[DFT (r2SCAN)] orthorhombic SnGe2O5 (space group Pbam, No. 55): net spin moment = 0.00 μ_B/atom
[DFT (r2SCAN)] orthorhombic La10Os7Ir3Si10 (space group Pmm2, No. 25): equilibrium crystal shape (ECS) elongation = 1.01, flatness of the equilibrium crystal habit = 2.98, percentage area of the main crystallographic form in the equilibrium habit = 59 %, mean specific surface energy of the Wulff polyhedron = 0.84 J/m², formation energy at a particle size of 5 nm = -0.629 eV/atom, sphericity Ψ of the equilibrium particle shape = 0.74
[r²SCAN+rVV10] orthorhombic SbC2N2F5 (space group Cmcm, No. 63): crystal density = 2.83 g/cm³, energy relative to competing phases = 334 meV/atom, cohesive energy per atom = 4.42 eV/atom
[DFT (r2SCAN)] BaSc6Se9 (space group P-31m): shear modulus = 26 GPa, elastic modulus = 66 GPa
[r²SCAN+rVV10] orthorhombic MgAlAsTe (space group Pca21, No. 29): formation energy per atom = -0.75 eV/atom
[r²SCAN+rVV10] orthorhombic Sc4RuBr6 (space group Pbam, No. 55), (010) facet: surface energy per unit area = 0.21 J/m²
[r²SCAN+rVV10] orthorhombic TiTa2Co3Si2P (space group Imm2, No. 44), (130) facet (remark: about 0.7 eV less on a face of like energy): ionization potential (semilocal DFT) = 4.95 eV, electron affinity (semilocal DFT) = 3.50 eV
[DFT (r2SCAN)] trigonal YAlSi2 (space group P-3m1, No. 164): K_0 = 85 GPa
[DFT (r2SCAN)] LiBaPd (space group Pnma), (101) surface: surface energy per unit area = 0.52 J/m²
[DFT (r2SCAN)] rhombohedral Ta2MnAl3 (space group R-3m, No. 166): volume per atom = 15.2 Å3/atom
[r²SCAN+rVV10] monoclinic CsAlTeS (space group Cc, No. 9): calculated direct gap E_g^dir = 3.53 eV
[r²SCAN+rVV10] AgNb2F12 (space group P-1): maximum on-site magnetic moment = 0.62 Bohr magnetons, net magnetization = 0.00 T, min(E_non-FM) − E_FM = -1 meV per magnetic atom
[DFT (r2SCAN)] hexagonal Ti2WC2N (space group P63/mmc, No. 194): net spin moment = 0.00 μ_B/atom
[G0W0 with spin-orbit coupling] tetragonal Hg2GeTe4 (space group I-4, No. 82): calculated electronic band gap = 0.60 eV [measured: band gap 0.4 eV (polycrystal, Goldsmid-Sharp estimate from the measured Seebeck maximum)]
[DFT (r2SCAN)] cubic Eu3GaO (space group Pm-3m, No. 221), (100) facet: surface energy per unit area = 0.64 J/m²
[DFT (r2SCAN)] Ir3In3Ge4 (space group Im-3m): shear modulus = 56 GPa, elastic modulus = 147 GPa
[r²SCAN0] tetragonal MgO (space group I4/mcm, No. 140): formation energy per atom = -2.25 eV/atom [measured: MgO (Fm-3m): formation enthalpy -601.6 kJ/mol]
[hybrid DFT (HSE06)] orthorhombic Ca2CuO3 (space group Immm, No. 71): maximum on-site magnetic moment = 0.64 Bohr magnetons, net magnetization = 0.00 T, min(E_non-FM) − E_FM = -126 meV per magnetic atom [measured: ordered moment 0.09 μB (quasi one-dimensional corner-sharing Cu-O chain structure, single crystal, for Cu, zero-field muon spin relaxation)]
[DFT (r2SCAN)] trigonal BiW2Se4Br3 (space group P312, No. 149): formation energy per atom = -0.68 eV/atom
[derived from HSE06, and from the study of doping limits (r²SCAN+rVV10, against HSE06's band edges)] tetragonal ordered GaSb0.75As0.25 (space group I-42m, No. 121): Fermi energy range ΔE_F between the two doping limits = 1.97 eV
[DFT (r2SCAN)] monoclinic In2SiO5 (space group P21/c, No. 14): calculated electronic band gap = 2.69 eV
[DFT (r2SCAN)] rhombohedral NiGaSb (space group R-3m, No. 166): volume per atom = 17.9 Å3/atom
[r²SCAN+rVV10] NiB36N36 (space group P3m1): volume per atom = 9.0 Å3/atom
[DFT (r2SCAN)] antiperovskite Sc3InN (space group Pm-3m), (210) surface: surface energy per unit area = 1.85 J/m²
[r²SCAN+rVV10] SnBiSb2 (space group R3m): net spin moment = 0.00 μ_B/atom
[hybrid DFT (HSE06)] tetragonal Li2WO4 (space group I-4, No. 82): calculated electronic band gap = 6.53 eV [measured: Li2WO4 (R-3): optical gap 4.1 eV (direct-transition Tauc fit, Kubelka-Munk Tauc plot)]
[r²SCAN+rVV10] orthorhombic MgInAsTe (space group Pmn21, No. 31), neutral vacant tellurium site: change in net magnetic moment per vacancy = 0.00 Bohr magnetons
[DFT (r2SCAN)] orthorhombic TaVO5 (space group Cmcm, No. 63): E_ST (electron) = 0.29 eV, depth of the electron polaron state below the conduction band minimum = 1.15 eV, electron self-trapping energy at a metal or metalloid site = 0.29 eV
[DFT (r2SCAN)] tetragonal BeZnGe2As4 (space group I-4, No. 82): crystal density = 5.09 g/cm³, energy relative to competing phases = 9 meV/atom, cohesive energy per atom = 3.28 eV/atom
[DFT (r2SCAN)] orthorhombic HfNi (space group Pnma, No. 62), (101) facet, no spin: surface energy per unit area = 2.00 J/m²
[DFT (r2SCAN)] Zr16Si4C5N15 (space group P3m1): net spin moment = 0.00 μ_B/atom
[hybrid DFT (HSE06)] orthorhombic Rb2SiO3 (space group Cmcm, No. 63): volume per atom = 18.6 Å3/atom [measured: Rb2SiO3 (P21/c): volume 19.01 Å³/atom (diffraction)]